Within PBE, Sc4InB2N7 (Cm) is found to have a V/N of 11.8 Å3/atom.

Within PW91, a sheet of CuSnO2 (remark: doubtful) is found to have a D(E) averaged from about 0.2 eV below to about 0.2 eV above EF of 0.229 states/eV per atom.

BaTiO2S (P4/mmm) was studied in MACE-MPA-0 (machine-learned potential) (remark: without LO-TO splitting), where its highest optical phonon frequency at Γ equals 350 cm^-1.

HfSn2S3Se3 (P3m1) was studied in HSE06, where its calculated Eg (direct) equals 1.877 eV.

Within PET-OMat-S (machine-learned potential), BaIn2Al2 (Imm2) (+3.6% biaxial strain in the (001) plane) is found to have a V/N of 28.2 Å3/atom.

Ti8N5 (P-4m2) (+1.5% biaxial strain in the (100) plane) was studied in PBEsol, where its D(E) averaged from about 0.4 eV below to about 0.4 eV above EF equals 0.550 states/eV per atom, its strain-induced change in total energy equals 5.592 meV atom⁻¹ and its half-trace of the in-plane stress tensor (compression negative) equals 5.512 GPa.

Within SevenNet-l3i5 (machine-learned potential), Ni2AgCuSn4 (P2/m) is found to have an enthalpy of formation of -0.12 eV per atom.

Within WC, AlN (F-43m) is found to have a calculated bandgap of 3.22 eV. Experiment gives it a band gap of 5.4 eV (zincblende, 0 K).

WNbCSi (R3m) was studied in PET-OMAD-S (machine-learned potential), where its elastic stiffness coefficient c11 equals 208.2 GPa, its elastic stiffness coefficient c12 equals 146.6 GPa, its elastic stiffness coefficient c13 equals 201.9 GPa, its elastic stiffness coefficient c33 equals 332.1 GPa and its elastic stiffness coefficient c44 equals -39.39 GPa.

Within r2SCAN, MnS (Cmc21) is found to have a G_VRH of 17.42 GPa, a Young's modulus E in the Hill approximation of 47.65 GPa, a largest local magnetic moment (spin contribution) of 4.137 Bohr magnetons, a VRH Poisson's ratio of 0.368, a polycrystalline longitudinal sound velocity of 4.968 km s⁻¹ and a transverse elastic wave velocity in the polycrystal of 2.271 km s⁻¹. In the lab, MnS (α, Fm-3m) shows an ordered moment of 5 μB (for Mn, low temperature, neutron diffraction).

rhombohedral Bi (R-3m) (-1.5% biaxial strain in the (0001) plane) was studied in r2SCAN (remark: without LO-TO splitting), where its highest optical phonon frequency at Γ equals 119 cm^-1. As measured, unstrained Bi (rhombohedral, R-3m) has a highest zone-centre phonon of 90 cm⁻¹ (single crystal, 300 K, Raman scattering).

2H-WSSe was studied in PBE+D3(BJ), where its harmonic average of the effective mass of holes over crystal directions equals 0.707 m₀.

Within PET-MAD-S 1.6 (machine-learned potential), a sheet of HfZrSe4 (remark: without LO-TO splitting) is found to have a highest optical phonon frequency at Γ of 244 cm^-1.

Al3Nb3N8 (P-6) (at 15 GPa) was studied in HSE06@PBE, where its calculated Eg (direct) equals 2.923 eV.

PtAg4 (Im-3m) was studied in PBEsol, where its V/N equals 21.4 Å3/atom.

Within PET-OMAD-S (machine-learned potential), tetragonal ZrAl3 (at 5 GPa) is found to have a V/N of 16.3 Å3/atom. In experiments on ZrAl3 (I4/mmm) at ambient pressure, the volume is 17.34 Å³/atom (diffraction).